Sr$_{2}$CdO$_{3}$ (space group No. 139)
functional: MACE-MPA-0 (machine-learned potential)
C44: 54.30 GPa
Poisson's ratio (Hill): 0.236
longitudinal wave speed c$_{L}$ in a polycrystal: 5.323 km/s
v$_{t}$ (polycrystal): 3.128 km/s
θ$_{D}$^el: 407.3 K

In3Ga2Al2As7 (space group R3m), on the lattice of In3Ga2Al2Sb7
functional: HSE06
calculated bandgap energy: 0.00 eV

Ca2CdZnTe2Se2 (space group Pmm2)
functional: WC
calculated bandgap energy: 1.01 eV

Pb2CdSn3S6 (space group C2/m)
functional: HSE06
cell volume per atom: 25.4 Å³ per atom

CsKLi2O2 (space group Cm), on the lattice of CsKIn2O2
functional: r²SCAN
remark: without LO-TO splitting
top zone-centre optical mode: 567 1/cm

Cs$_{2}$RuClBr$_{5}$ (space group No. 107)
functional: PET-OMat-S (machine-learned potential)
cell volume per atom: 36.3 Å³ per atom

ordered BaSn$_{0.5}$Ge$_{0.5}$O$_{3}$ (space group No. 4)
functional: r2SCAN+D3(BJ)-ATM
calculated bandgap energy: 3.31 eV

CaLiAuAl (space group No. 36)
functional: r2SCAN+SOC
electronic density of states near the Fermi level (within about 0.2 eV): 0.410 states/eV per atom

CsP$_{3}$ (space group No. 140)
functional: r2SCAN+D3(BJ)-ATM
static k value: 6.3

ordered SrGaAlTe$_{0.5}$S$_{3.5}$ (space group No. 8), +2.4% uniaxial strain along [100]
functional: PBEsol
strain energy: 1.959 meV/atom
uniaxial stress σ (positive in tension): 1.071 GPa

AlClIBr (space group P1)
functional: r2SCAN0
calculated bandgap energy: 5.29 eV

Sr$_{2}$Fe$_{2}$OS$_{2}$F$_{2}$ (space group No. 139)
functional: PBEsol+SOC
electronic density of states near the Fermi level (within about 0.2 eV): 0.476 states/eV per atom
highest spin moment of any atom: 3.356 Bohr magnetons
magnitude of the largest atomic orbital magnetic moment: 0.052 Bohr magnetons
measured: ordered moment = 3.3 μB (for Fe, give or take 0.1, taking the structure to be a non-collinear two-k one, at 12 to 20 K, by neutron diffraction, on a powder)

Sr2CuO3 (space group Immm)
functional: HSE12
calculated bandgap energy: 0.00 eV
measured: band gap = 1.5 eV (single-chain cuprate)

Ga3Al2P2Bi3 (space group R3m)
functional: PBEsol
calculated bandgap energy: 0.00 eV

Zr2VRe (space group R-3m)
functional: SevenNet-l3i5 (machine-learned potential)
cell volume per atom: 18.6 Å³ per atom

NbCuIn$_{2}$ (space group No. 123)
functional: MACE-MPA-0 (machine-learned potential)
bulk modulus: 122 GPa

ClF (space group No. 14)
functional: rVV10
remark: without LO-TO splitting
top zone-centre optical mode: 609 1/cm

SrCaAlTaO$_{6}$ (space group No. 216)
functional: r2SCAN+D3(BJ)
static k value: 51.1

Ga$_{2}$B$_{5}$N$_{6}$P (space group No. 160)
functional: r²SCAN
electronic density of states near the Fermi level (within about 0.4 eV): 0.032 states/eV per atom

Ti$_{2}$Se (space group No. 194), -1.2% biaxial strain in the (0001) plane
functional: PBEsol
cell volume per atom: 16.7 Å³ per atom
measured: unstrained Ti2Se (Pnnm): volume = 16.46 Å³/atom (diffraction)

Pd2In3 (space group P-3m1), +2% uniaxial strain along [11-20], other dimensions held
functional: PBEsol
electronic density of states near the Fermi level (within about 0.2 eV): 0.306 states/eV per atom
strain energy: 3.506 meV/atom
uniaxial stress σ (positive in tension): 2.747 GPa

PbSi5C4Ge2 (space group P3m1)
functional: HSE12s
calculated bandgap energy: 0.00 eV

Li2InAlSeS3 (space group P1)
functional: PET-MAD-S 1.6 (machine-learned potential)
cell volume per atom: 22.1 Å³ per atom

MgIr2Sn2 (space group P-3m1), +0.75% biaxial strain in the (11-20) plane
functional: PET-OMat-S (machine-learned potential)
softest optical mode frequency at q = 0 (negative if unstable): 70.31 1/cm

VMo$_{3}$Cu$_{4}$Al$_{4}$ (space group No. 107), at 4 GPa
functional: MN15-L
electronic density of states near the Fermi level (within about 0.4 eV): 0.442 states/eV per atom

Zr$_{2}$Al (space group No. 140)
functional: HSE06
softest optical mode frequency at q = 0 (negative if unstable): 107.6 1/cm

MgPtAl5 (space group P4/mmm)
functional: HSE06
remark: doubtful: the k-mesh, or the interpolation on it, may be too coarse
electronic density of states near the Fermi level (within about 0.2 eV): 0.323 states/eV per atom

K$_{2}$TlVSe$_{4}$ (space group No. 121), +2% uniaxial strain along [001], other dimensions held
functional: HSE06
remark: without LO-TO splitting
top zone-centre optical mode: 378 1/cm

L21 MnCo$_{2}$Al, +2.4% biaxial strain in the (111) plane
functional: PBEsol+DMFT
largest persistent d-electron local moment in the paramagnet: 3.317 Bohr magnetons
largest instantaneous d-shell magnetic moment: 3.526 Bohr magnetons

SnAuAgIn (space group No. 119)
functional: HSE06
electronic density of states near the Fermi level (within about 0.2 eV): 0.313 states/eV per atom
C11: 95.90 GPa
C12: 69.39 GPa
C13: 55.33 GPa
C33: 93.36 GPa
C44: -9.68 GPa

SrPd4Ag (space group F-43m)
functional: WC
electronic density of states near the Fermi level (within about 0.4 eV): 0.638 states/eV per atom

Hf$_{2}$CrIn (space group No. 123), +2.4% uniaxial strain along [100]
functional: rev-vdW-DF2
calculated bandgap energy: 0.00 eV